Calculated properties

1. tetragonal GaNi6Mn (space group P4/mmm), under uniaxial strain of -1.6% in the [001] direction: DFT (PBEsol) DOS within ~0.2 eV of EF 0.953 states/eV per atom, near-EF spin polarization -15.22 %, maximum atom-resolved spin moment 3.020 μ_B, magnetocrystalline anisotropy energy E_MCA (positive favors an easy axis) -0.014 meV per atom, uniaxial magnetocrystalline anisotropy constant Ku (positive for easy axis) -0.204 MJ/m³, orbital contribution to the magnetic moment of the most magnetic element 0.013 μ_B
2. monoclinic CaGe2O5, at a pressure of 12 GPa: MVS electron effective mass m* 0.38 m0
3. orthorhombic Sn4Ir4MgLi (space group Pmm2), (001) in-plane biaxial strain of +1.5%: r2SCAN meta-GGA first-shell Mg bond distance (max.) 3.221 angstrom, strain component in the direction normal to (001) -1.691 %
4. triclinic MnAgPO5 (space group P-1): DFT (PBEsol) maximum atom-resolved spin moment 2.407 μ_B
5. tetragonal Ru2ReSb (space group I4/mmm): HSE06 hybrid DFT (remark: without LO-TO splitting) maximum zone-center phonon frequency (no LO-TO splitting) 249 1/cm
6. B1 yttrium monosulfide: DFT (PBEsol) mass per unit volume 4.938 g/cm^3, mean NN distance 2.730 angstrom, unit cell dimension a 5.460 angstrom, average nearest-neighbor distance at the 6-coordinate Y site 2.730 angstrom; vs observed: density 4.92 g/cm³ (cubic), a = 5.49 Å
7. orthorhombic C5H3I2N (space group Fmm2): DFT-LDA average volume per atom 14.8 Å³/atom; vs observed: volume 16.30 Å³/atom (148 K, diffraction)
8. trigonal Sn2Hf3S3Se7 (space group P3m1): MS0 calculated minimum direct energy gap 1.250 eV
9. orthorhombic CsPo (space group Pbam), (001) in-plane biaxial strain of +1%: HSE06 hybrid DFT unit cell dimension a 6.395 angstrom, b lattice parameter 11.99 angstrom, c-axis lattice parameter 5.192 angstrom, mass per unit volume 5.702 g/cm^3, mean NN distance 3.453 angstrom, shortest bond length from Po to its first coordination sphere 2.977 angstrom
10. tetragonal Al5N2P2As (space group I-4m2): r2SCAN meta-GGA average volume per atom 16.1 Å³/atom
11. orthorhombic Ga2CuHf (space group Cmcm): HSE06 hybrid DFT DOS within ~0.2 eV of EF 0.358 states/eV per atom
12. tetragonal PbBaTe2 (space group P4/mmm): DFT-LDA E_f -1.01 eV atom⁻¹
13. NbWMoS6 (space group P3m1), -1.5% uniaxial strain along [11-20]: HSE06+D3(BJ) DOS within ~0.2 eV of EF 0.215 states/eV per atom, strain energy 2.659 meV per atom, uniaxial stress (tension positive) -3.600 GPa
14. monoclinic W2V (space group P21/m): DFT-LDA (remark: doubtful) 589 nm refractive index 3.679
15. orthorhombic In4NAs3 (space group Pmm2): PET-OMAD-S (machine-learned potential) average volume per atom 24.5 Å³/atom
16. monoclinic SbO2IF8 (space group P21/c), at a pressure of 4 GPa: PET-MAD-S 1.6+D3(BJ) (machine-learned potential) lowest Γ-point phonon frequency excluding acoustic modes (imaginary reported as negative) 55.97 1/cm
17. HfCdMg2 (space group P4/mmm): DFT (PBEsol) bulk modulus B 71 GPa
18. rhombohedral ordered Cd0.25Hg0.75S (space group R3m): r2SCAN meta-GGA bulk modulus B 59 GPa
19. triclinic AuAl3O6 (space group P-1): r2SCAN meta-GGA (remark: doubtful: it includes the strain energy of another functional's geometry) E_f -2.47 eV atom⁻¹
20. Cu2HgSnSe2S2 (space group Fmm2), +1.6% biaxial strain in the (001) plane: HSE06 hybrid DFT calculated energy gap 0.50 eV
21. tetragonal SnMn2YSi (space group I4mm), under uniaxial strain of +2% in the [110] direction: PET-OMat-S (machine-learned potential) average volume per atom 18.3 Å³/atom
22. orthorhombic KAsHf2O6 (space group Amm2), at a pressure of 6 GPa: TPSS calculated minimum direct energy gap 3.964 eV
23. triclinic C20H16Br2 (space group P-1), (001) in-plane biaxial strain of +0.75%: r2SCAN+D3(BJ) (remark: doubtful) electron effective mass m* 1.59 m0
24. trigonal Pb2Li2YCa (space group P-3m1): HSE06 hybrid DFT DOS within ~0.2 eV of EF 0.375 states/eV per atom
25. cubic Zn3CoLa (space group Pm-3m): optB88-vdW+SOC magnetic moment per atom 0.00 Bohr magnetons per atom
26. trigonal Sc2Zn2S2Se3 (space group P-3m1), at the lattice parameters of Zn2Al2S2Se3: rev-vdW-DF2 calculated energy gap 0.36 eV
27. monoclinic ZrHfI4Cl2 (space group C2), (001) in-plane biaxial strain of +2%: r2SCAN+D3(BJ) strain energy 1.111 meV per atom, half-trace of the in-plane stress tensor (compression negative) 0.333 GPa
28. tetragonal GaNi2Co (space group P4/mmm): AM05 average volume per atom 11.0 Å³/atom
29. Ca2PdAu3In2 (space group P3m1): r2SCAN meta-GGA average volume per atom 21.8 Å³/atom
30. hexagonal BiCaLi (space group P63/mmc): r2SCAN meta-GGA average volume per atom 26.1 Å³/atom
31. monoclinic Au3Pd2La2 (space group C2/m), +1.5% (010) biaxial strain, out-of-plane dimension fixed: PBEsol+DMFT max. long-lived d moment (PM state) 0.013 μ_B, maximum short-time (τ = 0) d-shell moment 0.686 μ_B, m*/m_band 1.005
32. cubic carbon ditelluride (space group Pa-3): rVV10 bulk modulus B 11 GPa